Simulation summary

crystal & space group & functional & result & experiment \\
\hline
Ni2 Pt2 V1 & C2/c, #15 & DFT (r2SCAN) & DOS at EF 1.00 per eV per atom & - \\
Al2 As2 Fr2 O7 & Imm2, #44 & DFT (r2SCAN) & me*[100] 0.51 m_0; effective electron mass in the b direction 1.3 m_0; effective mass of electrons along the crystallographic c axis 1.4 m_0 & - \\
Cu2 O12 S3 & R-3, #148 & DFT (r2SCAN) & fully spin-polarised energy range at the top of the valence band 0.07 eV; E_CBM(opposite spin) − E_CBM 6.11 eV & - \\
Co1 Ga3 & Cmcm, #63 & DFT (r2SCAN) & formation energy from the elements -0.11 eV/atom & Co1 Ga3 (P42/mnm): formation enthalpy = -118 kJ/mol, or -0.305 eV per atom (give or take 0.023, by high-temperature direct synthesis calorimetry) \\